Within DD-RSH-CAM, N₂SeS₂O₂ (#15) (P = 0.5 GPa) is found to have a calculated bandgap energy of 3.25 eV. CaAuB (#187) was studied in HSE, where its calculated bandgap energy equals 0.00 eV. SrYAgSeTe₂ (#63) was studied in GGA-PBEsol, where its calculated bandgap energy equals 0.74 eV. Within CAM-B3LYP, SrBi₂O₄ (#166) (uniaxially strained by +3% along [112̄0]) is found to have a calculated bandgap energy of 5.69 eV. ordered LiIn₀.₇₅Ga₀.₂₅ (#123) (keeping the Mg₄In₃Ga lattice) was studied in r2SCAN+rVV10, where its calculated bandgap energy equals 0.00 eV. BaCoPtP₂ (#119) was studied in PBEsol+SOC, where its calculated bandgap energy equals 0.00 eV. Within HSE, W₅Mo₄ (#139) (P = 2.5 GPa) is found to have a calculated bandgap energy of 0.00 eV. Experimentally, N2 (Pa-3) has an optical gap of 8.5 eV (film, 6 K, VUV absorption). Within DD-RSH-CAM, N (P42/mnm) (at 3 GPa) is found to have a calculated bandgap energy of 12.80 eV. Within HSE, CuHg₂GaTe₃S (#1) is found to have a calculated bandgap energy of 0.57 eV. Within TASK, Y6InBiO2 (Fm-3m) (+1% uniaxial strain along [110], other dimensions held) is found to have a calculated bandgap energy of 0.00 eV. YGa₂AlN₄ (#82) was studied in HSE, where its calculated bandgap energy equals 3.25 eV. CaAg₃Ga₂ (#65) (-1% isotropic strain within the (001) plane) was studied in r²SCAN, where its calculated bandgap energy equals 0.00 eV. Within HSE, Zr3AlCN (P-3m1) is found to have a calculated bandgap energy of 0.00 eV. Measurements on BaZr0.5Sn0.5O3 (alloy, Pm-3m) find a band gap of 4.2 eV (UV-vis diffuse reflectance at room temperature). Ba₂ZrSnO₆ (#225) was studied in DD-RSH-CAM, where its calculated bandgap energy equals 7.36 eV. Measurements on unstrained MgSiO3 (enstatite, Pbca) find a band gap of 8.8 eV (300 K, normal-incidence specular reflectance). Within HSE, magnesium metasilicate (#12) (+0.8% isotropic strain within the (001) plane) is found to have a calculated bandgap energy of 6.46 eV. Within B1WC, Lu₂CrO₆ (#121) (keeping the Lu₂MoO₆ lattice) is found to have a calculated bandgap energy of 3.60 eV. Within r²SCAN, Li₅Ag₃ (#65) is found to have a calculated bandgap energy of 0.00 eV. Within r²SCAN, Ta2CrIr (P4/mmm) (-1.2% biaxial strain in the (001) plane) is found to have a calculated bandgap energy of 0.00 eV. Cd7Sn (Fm-3m) was studied in HSE12, where its calculated bandgap energy equals 0.00 eV. Measurements on Cu2MnSnS4 (I-42m) find a band gap of 1.59 eV (stannite, direct). stannite-type copper manganese tin sulfide was studied in HSE, where its calculated bandgap energy equals 1.25 eV. LaAsO3 (R3m) was studied in r²SCAN, where its calculated bandgap energy equals 4.40 eV. Within r²SCAN, TiVNb6 (P4/mmm) (on the lattice of TiVMo6) is found to have a calculated bandgap energy of 0.00 eV. CaLa₂Hg₃ (#123) was studied in HSEsol, where its calculated bandgap energy equals 0.00 eV. When Au (Fm-3m) is measured, the band gap is 0 eV (a metal, no gap). 4H-gold (#194) (starting from the P63/mmc structure) was studied in HISS+SOC, where its calculated bandgap energy equals 0.00 eV. Within r2SCANh, CaHgBr₂ (#166) is found to have a calculated bandgap energy of 4.14 eV. In experiments on Si (phase not stated), the band gap is 1.12 eV (298 K, indirect, bulk). Within ωB97X, silicon (#12) is found to have a calculated bandgap energy of 5.31 eV. Within MS2, InGa₂P₂Sb (#44) (uniaxially strained by -1.5% along [010]) is found to have a calculated bandgap energy of 0.47 eV. Ca3MgCu2 (P4/mmm) (+0.5% biaxial strain in the (100) plane) was studied in GGA-PBEsol, where its calculated bandgap energy equals 0.00 eV. Within SCAN+rVV10, HfMoSe₂Te₂ (#164) (keeping the HfZrSe₂Te₂ lattice) (remark: doubtful: the gap is so narrow that the bands may be crossed or inverted) is found to have a calculated bandgap energy of 0.02 eV. As measured, Ru (P63/mmc) has a band gap of 0 eV (a metal, no gap). Within LDA+SOC, hcp ruthenium is found to have a calculated bandgap energy of 0.00 eV. Within r2SCAN+SOC, CdHfN₂ (#166) is found to have a calculated bandgap energy of 2.10 eV. Experimentally, unstrained PdTe2 (C6, P-3m1) has a band gap of 0 eV (a metal, no gap). Within HSE, 1T-palladium ditelluride (uniaxially strained by -1.5% along [0001]) is found to have a calculated bandgap energy of 0.00 eV.